We ran r²SCAN on BiSb (bismuth antimonide) in No. 221 and found that its volume is 29.3 Å³ per atom.

When α′-Ag3In in Pm-3m (+1.6% biaxial strain in the (111) plane) is calculated with GGA-PBE (remark: doubtful), the energy relative to the unstrained cell is 1.474 meV/atom.

When Ti2ZrBa3O9 in No. 25 is calculated with HSE, the theoretical smallest direct gap is 3.987 eV.

When InCuAu in No. 63 (+2% biaxial strain in the (001) plane) is calculated with GGA-PBE, the volume is 18.0 Å³ per atom.

We ran GGA-PBEsol on Al2PAs in R3m (+1.2% biaxial strain in the (0001) plane) and found that its static dielectric constant is 11.2.

We ran DFT-LDA on Zn5CdS3Se3 in No. 8 (+1.5% biaxial strain in the (100) plane) and found that its hole mass (harmonic mean over directions) is 0.313 m_e, its energy relative to the unstrained cell is 3.633 meV/atom and its mean in-plane stress, positive in tension is 1.971 GPa.

We ran GGA-PBE on Al2Ti in No. 65 (+1.5% uniaxial strain along [001]) and found that its volume is 16.1 Å³ per atom. In experiments on unstrained Al2Ti (Cmmm), the volume is 16.09 Å³/atom (diffraction).

We ran r²SCAN on Au4N3Br2Cl in C2 (-3% uniaxial strain along [100]) and found that its energy relative to the unstrained cell is 2.901 meV/atom and its uniaxial stress, positive in tension is -1.499 GPa.

When cubic tin monophosphide is calculated with vdW-DF2, the volume is 25.6 Å³ per atom.

When Pt4Ge3Si3 in No. 187 is calculated with GGA-PBE, the volume is 17.3 Å³ per atom.

We ran PW91 on Y3Sc2GaN6 in P3m1 and found that its hole mass (harmonic mean over directions) is 0.558 m_e.

We ran DFT-LDA on Zr3HfBa4O12 in No. 229 (remark: doubtful) and found that its hole mass (harmonic mean over directions) is 1.146 m_e.

When roquesite (copper indium sulfide) is calculated with WC, the volume is 21.2 Å³ per atom. In experiments on CuInS2 (I-42d), the volume is 21.22 Å³/atom (diffraction).

When AlB5As6 in No. 38 is calculated with r²SCAN+rVV10 (remark: doubtful: so small a gap may close between the k-points), the theoretical band gap is 0.07 eV.

We ran LAK on ZnMgSe2 in No. 156 (remark: doubtful: it includes the strain energy of another functional's geometry) and found that its formation energy is -1.15 eV per atom.

When Ta2ScLaO8 in No. 8 (-1% biaxial strain in the (001) plane) is calculated with GGA-PBEsol, the volume is 13.1 Å³ per atom.

We ran DFT-LDA on a two-dimensional crystal of Sn2GeSe6 (+6% biaxial strain in its plane) and found that its ionization energy is 6.50 eV.

When AlGa5N6 in No. 8 (+2.4% biaxial strain in the (001) plane) is calculated with GGA-PBE, the volume is 12.0 Å³ per atom.

When Pt2GeSi in No. 26 is calculated with WC, the density of states within about 0.2 eV of the Fermi level is 0.239 states/eV per atom.

When CdYCsSe3 in No. 63 (-2% biaxial strain in the (010) plane) is calculated with GGA-PBE, the lattice constant a is 4.216 Å, the lattice constant b is 16.56 Å, the lattice constant c is 10.98 Å, the density is 4.947 g/cm³, the mean distance to the nearest neighbour is 2.854 Å and the shortest distance from Cd to its first shell of neighbours is 2.608 Å. As measured, CdYCsSe3 (Cmcm) has a = 4.239, b = 15.819, c = 11.064 Å (153 K, diffraction, on the paper's own axes). As measured, unstrained CdYCsSe3 (orthorhombic, Cmcm) has a density of 5.114 g/cm³ (153 K, calculated from X-ray cell).

We ran GGA-PBEsol on CuCoMn2Sb2 in No. 115 and found that its density of states within about 0.2 eV of the Fermi level is 0.285 states/eV per atom, its spin polarisation near the Fermi level is 88.38 % and its largest spin moment on one atom is 3.586 μB.

We ran TPSS on Al2CuCd in No. 164 and found that its density of states within about 0.2 eV of the Fermi level is 0.333 states/eV per atom and its mean Fermi velocity is 10.19 10⁵ m/s.

We ran GGA-PBE on In2TmLu in No. 225 and found that its density of states within about 0.2 eV of the Fermi level is 2.458 states/eV per atom, its mean Fermi velocity is 1.516 10⁵ m/s, its spin polarisation near the Fermi level is -75.27 % and its largest spin moment on one atom is 1.249 μB.

When CdZn in No. 221 (at 1 GPa) is calculated with PW91, the volume is 19.0 Å³ per atom.

We ran r²SCAN on defect chalcopyrite zinc thiogallate in No. 82 (+1% biaxial strain in the (001) plane) and found that its electron effective mass is 0.24 electron masses.

When Co3Er2Si5 in No. 72 is calculated with GGA-PBE, the lattice constant a is 9.472 Å, the lattice constant b is 11.27 Å and the lattice constant c is 5.490 Å.

We ran GGA-PBE on pyrochlore lutetium hafnate and found that its theoretical smallest direct gap is 2.699 eV.

We ran GGA-PBEsol on Mo4Zr8CN3 in No. 164 (remark: without LO-TO splitting) and found that its highest zone-center phonon is 552 cm⁻¹.

We ran GGA-PBE on SrZn2Si2 in P-3m1 and found that its density of states within about 0.2 eV of the Fermi level is 0.591 states/eV per atom.

We ran rSCAN on wurtzite lithium fluoride in No. 186 and found that its volume is 9.9 Å³ per atom. As measured, LiF (Fm-3m) has a volume of 8.17 Å³/atom (diffraction).

When spinel Ni2MnO4 is calculated with GGA-PBE (remark: not the ground state; doubtful: the cells may be in different spin or electronic states, so their differences needn't come from the stated change), the volume is 10.3 Å³ per atom.

When ZrPbTe3 in No. 160 is calculated with rev-vdW-DF2, the volume is 32.2 Å³ per atom.